Computed values

[r2SCAN+rVV10] C4H2KN5O6 (P2_1/c): V/N = 11.2 A^3/atom [experiment: volume = 11.54 Å³/atom (110 K, diffraction)]
[r2SCAN+SOC] GaMn3Ru4 (Pmmm): magnetic anisotropy constant K = 1.63 MJ/m³, magnetocrystalline anisotropy (MCA) = 0.36 meV per magnetic atom, anisotropy field = 11 T, κ (magnetic hardness) = 3.79, upper limit of the energy product = 28 kJ/m³, magnetic polarization J (spin only) = 0.38 T